Simulation summary

compound; space group; case; method; remark; result; observed
Al2 Br1 Cl1 Te2; Cm, monoclinic; -; rSCAN; doubtful: it includes the strain energy of another functional's geometry; E_f -1.03 eV/atom; -
Cu1 O2 Sr1; Cmcm, orthorhombic; at 7.5 GPa; mTASK; -; electronic density of states near the Fermi level (within about 0.2 eV) 0.153 states/eV per atom; -
Cd1 Mg3 Se4; R-3m, rhombohedral; on the lattice of Mg3ZnSe4; revPBE0+SOC; -; calculated E_gap 2.61 eV; -
Ga1 Lu2 Te1; R-3m, rhombohedral; -; WC; -; atomic volume 24.8 A^3/atom; -
TiZr4; R-3m; -; PBEsol; -; lowest optical-branch frequency at the BZ center (negative for an imaginary mode) 17.45 cm^-1; -
Al1 In4 N2 Sb3; R3m, rhombohedral; -; PBEsol; -; E_f 0.18 eV/atom; -
N1 O1 P1; P3_2, trigonal; -; mTASK; -; calculated E_gap 7.54 eV; -
N1 W3; P6_322, hexagonal; -; HSE06; -; atomic volume 13.1 A^3/atom; -
Mg1 Pb4 S1 Se4; R3m, rhombohedral; -; PBEsol; -; average electron effective mass 0.64 m_e; -
MoTe2; P63mc; -; r2SCAN+rVV10; -; atomic volume 26.1 A^3/atom; MoTe2 (P63/mmc): volume = 24.96 Å³/atom (diffraction)
At1 H4 N1; Imm2, orthorhombic; +1% biaxial strain in the (001) plane; r2SCAN; -; strain along the (001) plane normal -0.882 %; -
Cs1 Li2 Sb1; Pmmn, orthorhombic; -; r2SCAN; -; calculated E_gap 1.23 eV; -
anti-Ruddlesden-Popper Na4OI2; -; -; MS-PBEl; -; atomic volume 26.2 A^3/atom; volume = 25.03 Å³/atom (diffraction)
hcp cadmium metal; P6_3/mmc, hexagonal; -; r2SCAN; -; "lowest optical-branch frequency at the BZ center (negative for an imaginary mode) 36.01 cm^-1; basal-plane resistivity due to electron-phonon scattering at 300 K 11.43 μΩ-cm; c-axis ρ_e-ph at 300 K 19.20 μΩ-cm; EPC constant λ 0.798; 300 K electron mean free path 10.01 nm"; resistivity = 6.8 μΩ cm (hexagonal, single crystal, in the basal plane, 293 K), resistivity = 7.73 μΩ cm (hexagonal, single crystal, along c, 273 K), electron–phonon coupling constant = 0.42 (empirical value)
B1 Ga3 P4; R3m, rhombohedral; -; HSE06; -; calculated E_gap 1.58 eV; -
Hg1 S1 Se1 Zn1; R3m, rhombohedral; -1.5% biaxial strain in the (0001) plane; PET-OMAD-S (machine-learned potential); without LO-TO splitting; highest-frequency Γ mode without LO–TO splitting 299 cm^-1; -
Au1 Br2 Cl2 K2; Cmmm, orthorhombic; -; MS-PBEl; -; E_f -1.17 eV/atom; -
Al2 Co1 La1 Zn1; P4/mmm, tetragonal; -; SevenNet-l3i5 (machine-learned potential); without LO-TO splitting; highest-frequency Γ mode without LO–TO splitting 498 cm^-1; -
Ag2 Cl6 Rb1 Y1; R-3, rhombohedral; -; r2SCAN+SOC; -; average electron effective mass 0.52 m_e; -
Ag1 Al1 Ta1; P4/nmm, tetragonal; -; BLYP; -; electronic density of states near the Fermi level (within about 0.2 eV) 0.495 states/eV per atom; -
Ba1 Ca2 P1 Sb1; P4mm, tetragonal; -; vdW-DF3-opt2; -; E_f -1.08 eV/atom; -
Sb2Se2Te; R-3m; -1% uniaxial strain along [11-20]; LDA; -; "strain energy 0.565 meV per atom; stress along the uniaxial loading direction (positive for tension) -0.659 GPa"; -
Mo2 Ni1 Ru1; Pmm2, orthorhombic; -; HISS; -; calculated E_gap 0.00 eV; -
Ga1 Pd1 Zr2; P4/mmm, tetragonal; -; r2SCAN; -; bulk resistivity at room temperature 29.8 μΩ-cm; -